Q: What does r2SCAN+D3(BJ) give for a sheet of In2Te5 (Cmc21) (1 layer)?
A: The calculated band gap is 1.4 eV.

Task: estimate the vdW-DF-cx result for Bi-site Sb in hexagonal BiPd (P6₃/mmc, No. 194) (12.5% Sb).
Answer: mean density of states in a window of roughly ±0.4 eV centred on EF 0.474 states/eV per atom

Task: estimate the r2SCANh result for trigonal HgZnSeTe (P3m1, No. 156).
Answer: calculated band gap 0.6 eV

Q: What does DFT-PBE give for rhombohedral LaGaO₃?
A: The volume per atom is 12 Å3/atom.
Experiment gives it a volume of 11.91 Å³/atom (diffraction).

Q: What does DFT (LDA) give for the PbFCl-type YOCl(100) surface (3.9 Å film)?
A: The calculated direct band gap is 5.115 eV.

Q: What does vdW-DF-C09 give for a two-dimensional crystal of tetragonal Ag₄BrClI₂ (I4mm, No. 107) (1 layer)?
A: The cleaving energy is 0.4 J/m2.

Q: What does r2SCAN+D3(BJ)-ATM give for the neutral Se vacancy (site 2 of 4) in triclinic In₂SeS (P1, No. 1) (32-atom cell, from the pure elements) (remark: doubtful: it includes the strain energy of another functional's geometry)?
A: The formation enthalpy is 2.5 eV.

Task: estimate the SevenNet-l3i5 (machine-learned potential) result for neutral antisite Si on the Ge sublattice in wurtzite SiGe (36-atom cell, Si-rich).
Answer: formation enthalpy 0.0 eV

Task: estimate the WC result for N substituting for O (site 5 of 5) in MgZn4O5 (Cm) (6.67% N).
Answer: M_tot per cell 1 μB and largest single-site spin moment (m_max) 0.423 μB

Q: What does PBE+D3(BJ) give for a two-dimensional crystal of monoclinic NbTaO₄ (Cm, No. 8) (1 layer)?
A: The cleaving energy is 0.5 J/m2.

Q: What does DFT-PBE give for the monoclinic TiNbSiGe(010) surface (Cm, No. 8) (3.6 Å film)?
A: The mean density of states in a window of roughly ±0.2 eV centred on EF is 0.914 states/eV per atom.

Q: What does HSE03 give for the t-Te(0001) surface (21.8 Å film)?
A: The calculated band gap is 0.0 eV.
Measurements on bulk Te (P3121) find a band gap of 0.33 eV (0 K).

Q: What does DFT-PBEsol give for the monoclinic HfWN₂O₂(010) surface (Pc, No. 7) (15.1 Å film)?
A: The ionization potential (IP) is 6.6 eV.

Task: estimate the PBEsol+D3(BJ) result for the (11-20) surface of CuGaOS (P3m1) (6.9 Å film) (remark: doubtful).
Answer: E_vac − EF 4.9 eV

Task: estimate the SCAN result for the orthorhombic Ta₂O₅(010) surface (Cmmm, No. 65) (6.6 Å film).
Answer: E_vac − E_CBM 3.6 eV
Experiment gives Ta2O5 (phase not stated) an electron affinity of 3.3 eV.

Task: estimate the DFT-PBEsol result for the neutral N vacancy in orthorhombic Al₃NPAs (Imm2, No. 44) (30-atom cell) (remark: doubtful: the moment doesn't fit the electron count, so bands are partly filled on this k-mesh).
Answer: M_tot per cell 0.869 μB and largest single-site spin moment (m_max) 0.030 μB

Task: estimate the EAM (force field) result for tetragonal FePt₂Ni (P4/mmm, No. 123).
Answer: volume per atom 13 Å3/atom

Task: estimate the DFT-PBE result for a neutral Sr-on-Bi antisite in Sr4Bi3 (I-43d) (28-atom cell, Bi-rich) (remark: doubtful: it includes the strain energy of another functional's geometry).
Answer: formation enthalpy 3.3 eV

Q: What does DFT (LDA) give for a two-dimensional crystal of CdI2-type MgCl₂ (2 layers)?
A: The ionization potential (IP) is 8.4 eV.

Q: What does DFT-PBEsol give for V substituting for Zr in HfZr2TiO8 (C222) (25% V)?
A: The calculated maximum gap around the Fermi energy is 2.217 eV and the calculated energy gap between occupied and unoccupied states is 0.229 eV.

Task: estimate the SevenNet-0 (machine-learned potential) result for AsP2N5 (Cm).
Answer: transverse acoustic velocity vT in polycrystalline form 4.418 km s⁻¹ and Debye temperature (elastic) 665.3 K

Q: What does WC give for Se substituting for P (next to 4 Al) in GaAl4P5 (I-4) (6.67% Se)?
A: The calculated maximum gap around the Fermi energy is 1.523 eV and the calculated energy gap between occupied and unoccupied states is 0.000 eV.

Q: What does PET-OMat-S (machine-learned potential) give for Ge3Si11 (Imm2)?
A: The K0 is 81 GPa.

Task: estimate the DFT (LDA) result for cubic Ge₅C₃ (P4̄3m, No. 215).
Answer: heat of formation 0.6 eV atom⁻¹